DFT results

| Formula | Symmetry | Case | Method | Remark | Result | measured |
|---|---|---|---|---|---|---|
| Ge1 Hf1 O4 | I41/amd, tetragonal | - | r2SCAN meta-GGA | - | enthalpy of formation -2.8 eV/atom | - |
| Fe1 In5 | I4/mcm, tetragonal | - | DFT (PBEsol) | - | net magnetization 0.3 μB/atom | - |
| Cd2 Se2 Te1 Zn1 | I-4m2, tetragonal | - | HSE06 hybrid DFT | - | calculated band gap 1.5 eV | - |
| Ge2 Ir1 Rh1 Sr1 | I-4m2, tetragonal | - | vdW-DF-cx | - | enthalpy of formation -0.7 eV/atom | - |
| Ag3 Co2 Ru1 | P3m1, trigonal | - | PBEsol+DMFT | - | largest screened d-shell local moment in the paramagnetic phase 1.315 Bohr magnetons; maximum equal-time d-shell moment 1.782 Bohr magnetons; effective mass enhancement 2.947 | - |
| full-Heusler Co2FeSi | - | - | optB88-vdW | - | mean density of states in a window of roughly ±0.4 eV centred on EF 1.195 states/eV per atom; electron spin polarization in an energy window around EF -68.86 %; largest local spin magnetic moment μ_spin 2.618 Bohr magnetons | ordered moment = 2.6 μB (L2_1 full Heusler, for Fe, 300 K, XMCD at L2) |
| C2 N1 Sc6 | C2/m, monoclinic | - | DFT (PBEsol) | - | enthalpy of formation -0.8 eV/atom | - |
| Hg3 Mg2 Te7 Zn2 | R3m, rhombohedral | biaxially strained by -2.25% in the (10-10) plane | DFT (PBEsol) | - | strain-induced change in total energy 6.946 meV atom⁻¹; mean in-plane stress σ∥ (positive = tensile) -1.520 GPa | - |
| Nb2 Ni1 | P4/nmm, tetragonal | - | r2SCAN+rVV10 | - | mean density of states in a window of roughly ±0.2 eV centred on EF 0.919 states/eV per atom | - |
| Al3 As5 B1 In1 | R3m, rhombohedral | - | AM05 | - | volume 22 A^3/atom | - |
| ScLiO2 | P63/mmc | - | MACE-MPA-0 (machine-learned potential) | - | volume 13 A^3/atom | - |
| WNi7 | Fm-3m | +0.8% uniaxial strain along [111] | HSE06 hybrid DFT | - | mean density of states in a window of roughly ±0.2 eV centred on EF 0.301 states/eV per atom; electron spin polarization in an energy window around EF -52.45 % | - |
| rutile TaO2 | - | - | r2SCAN meta-GGA | - | volume 12 A^3/atom | TaO2 (I41/a): volume = 11.31 Å³/atom (diffraction) |
| Al1 Na1 Se4 Zn2 | I-42m, tetragonal | - | DFT (PBEsol) | - | lowest optical phonon frequency at Γ (imaginary shown as negative) 52.06 cm^-1 | - |
| MgTa2O6 | P42/mnm | -1.5% uniaxial strain along [110] | r2SCAN meta-GGA | - | direction-averaged hole mass mh (harmonic mean) 1.887 m0; strain-induced change in total energy 3.088 meV atom⁻¹; uniaxial normal stress (compression negative) -5.845 GPa | - |
| Ce1 F1 Se1 | P63/mmc, hexagonal | lattice fixed to that of CeSF | r2SCAN meta-GGA | - | mean density of states in a window of roughly ±0.2 eV centred on EF 1.711 states/eV per atom; electron spin polarization in an energy window around EF 99.73 %; largest local spin magnetic moment μ_spin 0.955 Bohr magnetons | - |
| BaSrMg5Cd5 | Pmmm | - | DFT (PBEsol) | - | mean density of states in a window of roughly ±0.4 eV centred on EF 0.512 states/eV per atom | - |
| ordered In0.625Ga0.375Te | Pm, monoclinic | biaxially strained by +1.5% in the (001) plane | HSE06 hybrid DFT | - | calculated band gap 0.0 eV | - |
| O4 Sb1 Y1 | I41/amd, tetragonal | - | DFT (PBEsol) | - | static dielectric constant κ 12 | - |
| Ir1 Nb2 O8 Ru1 | Imm2, orthorhombic | - | TPSS | - | mean density of states in a window of roughly ±0.4 eV centred on EF 0.248 states/eV per atom; electron spin polarization in an energy window around EF -28.97 %; largest local spin magnetic moment μ_spin 0.633 Bohr magnetons | - |
| bcc SF6 | Im-3m, cubic | at a pressure of 2 GPa | rev-vdW-DF2 | - | calculated direct gap Eg,dir 5.883 eV | - |
| Hf3 N6 W1 Zr2 | P3m1, trigonal | - | HISS | - | mean density of states in a window of roughly ±0.4 eV centred on EF 0.236 states/eV per atom | - |
| Mn1 Ni1 Rh1 Ta1 | I-4m2, tetragonal | lattice fixed to that of TaMnIrRh | HSE06 hybrid DFT | doubtful: it relaxed to a cell whose proportions differ from the given one's by over 8% | mean density of states in a window of roughly ±0.4 eV centred on EF 0.448 states/eV per atom; electron spin polarization in an energy window around EF 25.07 %; largest local spin magnetic moment μ_spin 4.425 Bohr magnetons | - |
| ordered Sc0.5In0.5N | P3m1, trigonal | - | SevenNet-l3i5 (machine-learned potential) | - | Voigt–Reuss–Hill shear modulus 34.91 GPa; VRH-averaged elastic modulus E 93.81 GPa; elastic modulus C11 196.9 GPa; elastic modulus C12 122.5 GPa; elastic modulus C13 94.73 GPa; elastic modulus C33 81.21 GPa | - |